Calculated properties

Formula, Space group, Case, Functional, Remark, Result, experimental value
scheelite-type MoCaO4, -, -, r2SCAN, -, highest phonon at Γ with LO-TO splitting 916 cm⁻¹, -
Al, "Fm-3m, no. 225", -, rVV10, -, longitudinal speed of sound 6.67 km/s; transverse speed of sound 3.42 km/s; Debye temperature 448 K, "longitudinal speed of sound = 6220 m/s, transverse speed of sound = 3.04 km/s (polycrystal, 295 K), Debye temperature = 428 K (compiled low-temperature limit)"
ε-CoSi, -, -, r2SCAN, -, spin moment of Co 0.00 μB, -
L12 Pt3Cr, "Pm-3m, no. 221", -, PBE, -, net magnetic moment 0.7 μB per atom, "saturation moment per atom = 0.545 μB (Cu3Au type, 0 K, ordered state)"
Ti5Sr2Ba3O15, "C2/m, no. 12", -, B3LYP, -, calculated least direct gap 3.65 eV, "Ba0.6Sr0.4TiO3 (alloy, Pm-3m): smallest direct gap = 3.55 eV (film, optical transmission)"
V2Ba2Te2O11, "P2_1/m, no. 11", -, B3LYP, -, calculated least direct gap 5.02 eV, -
CdI2-type SnSe2, -, -, SCAN, -, volume 27 Å³ per atom, volume = 25.73 Å³/atom (diffraction)
Cs2W3O12Te, "P6_3, no. 173", -, r²SCAN+rVV10, -, static dielectric constant 21, -
face-centered cubic Sr, -, -, optB88-vdW, -, elastic constant C33 15.8 GPa; elastic constant C44 15.6 GPa; elastic constant C66 15.6 GPa, C44 = 9.9 GPa (from measured phonon spectra)
rock-salt RbCl, Fm-3m, -, RPBE, -, bulk modulus 11 GPa, "bulk modulus = 16.3 GPa (rock salt, 298 K, adiabatic, from single-crystal elastic constants, ultrasonic pulse)"
C15 Zn2Zr, -, -, optB86b-vdW, -, spin moment of Zr 0.50 μB, -
rock salt CsH, "Fm-3m, no. 225", -, optB88-vdW, -, formation energy -0.3 eV per atom, formation enthalpy = -0.282 eV/atom
AlB2-type VB2, "P6/mmm, no. 191", -, r²SCAN+rVV10, -, lattice constant a 2.983 Å; lattice constant c 3.006 Å, "a = 2.998, c = 3.056 Å (C32, V-rich)"
tetragonal BiOCl, -, -, optB86b-vdW, -, formation energy -1.5 eV per atom, formation enthalpy = -369 kJ/mol (tetragonal)
pyrochlore Ta2Sn2O7, -, at the r²SCAN equilibrium geometry, r²SCANh, -, calculated least direct gap 2.38 eV, -
NaSi3BO8, P-1, -, HSE06+D3, -, calculated band gap 7.3 eV, -
V6BaO11, "P6_3/mmc, no. 194", -, r²SCAN+rVV10, -, formation energy -2.8 eV per atom, -
TlTiO5P, "Pna2_1, no. 33", -, HSE06+D3, D3 may have made this false, calculated least direct gap 4.07 eV, -
Mn2CaO4 marokite, -, -, optB86b-vdW, -, formation energy -2.3 eV per atom, -
inverse spinel Fe3O4, -, -, PBEsol, "the same as without the splitting, since it is a metal in PBEsol", highest phonon at Γ with LO-TO splitting 624 cm⁻¹, -
hauerite (MnS2), "Pa-3, no. 205", -, vdW-DF-cx, -, volume 14 Å³ per atom, volume = 18.76 Å³/atom (diffraction)
Cs2HgSn3S8, P212121, -, BEEF-vdW, -, lattice constant a 7.933 Å; lattice constant b 13.234 Å; lattice constant c 18.447 Å, "a = 7.667, b = 12.341, c = 17.901 Å (293 K, diffraction, on the paper's own axes)"
SbAs, "R3m, no. 160", -, r²SCAN+D3, -, formation energy 0.0 eV per atom, -
CrK2O4, "Pnma, no. 62", -, r2SCAN, -, calculated band gap 3.3 eV, -
skutterudite CoAs3, -, -, optB88-vdW, without LO-TO splitting, highest zone-center phonon frequency 302 cm⁻¹, -
CoS2, "Pa-3, no. 205", -, PBEsol, -, net magnetic moment 0.3 μB per atom, "saturation moment per atom = 0.27 μB (pyrite, given as unpaired electrons per Co, saturation magnetization)"
cubic CsSnCl3, Pm-3m, -, r²SCAN+rVV10, -, calculated least direct gap 0.81 eV, "band gap = 2.83 eV (cubic perovskite, powder, 300 K, UV-visible diffuse reflectance)"
orthorhombic perovskite GaNdO3, -, -, LAK, -, formation energy -2.9 eV per atom, -
CoP3, Im-3, -, r2SCAN, -, lattice constant a 7.701 Å, "a = 7.707 Å (skutterudite, 298 K)"
rock salt PbSe, "Fm-3m, no. 225", -, r²SCAN+rVV10, -, isotropic shear modulus 30.5 GPa; isotropic Young's modulus 77.2 GPa; isotropic Poisson's ratio 0.264; elastic constant C11 138 GPa; elastic constant C12 12.4 GPa; elastic constant C13 12.4 GPa, "shear modulus = 25.3 GPa (300 K, ultrasonic pulse-echo), Young's modulus = 65.2 GPa (300 K, from measured sound speeds, ultrasonic pulse-echo), Poisson's ratio = 0.29 (300 K, ultrasonic pulse-echo), C11 = 124 GPa (300 K), C12 = 19 GPa (cubic)"
CaTi2O4-type Cr2MgO4, -, -, AM05, -, elastic constant C33 374 GPa; elastic constant C44 118 GPa; elastic constant C66 124 GPa, -
KDP-type NH6AsO4, -, based on the r²SCAN-rVV10 crystal structure, r2SCAN, "of the electrons alone, at long wavelengths", refractive index 1.58; birefringence 0.0909, "refractive index = 1.522 (tetragonal, at 589 nm, along c, 298 K)"